Calculated properties

1. BaNb2O6 [No. 12], uniaxial ε_[001] = -2.4%, ε⊥ = 0: GGA-PBEsol calculated band gap 3.3 eV [experimental value: unstrained BaNb2O6 (C2221): band gap = 3.84 eV (powder, diffuse reflectance)]
2. Nb3Zn2 [No. 139], in the unit cell of Nb3Au2: r²SCAN calculated band gap 0.0 eV
3. MgPt2In [P4/mmm], on the lattice of MgNi2In: HSE calculated band gap 0.0 eV
4. CdHgBi2As2 [No. 6]: r²SCAN calculated band gap 0.0 eV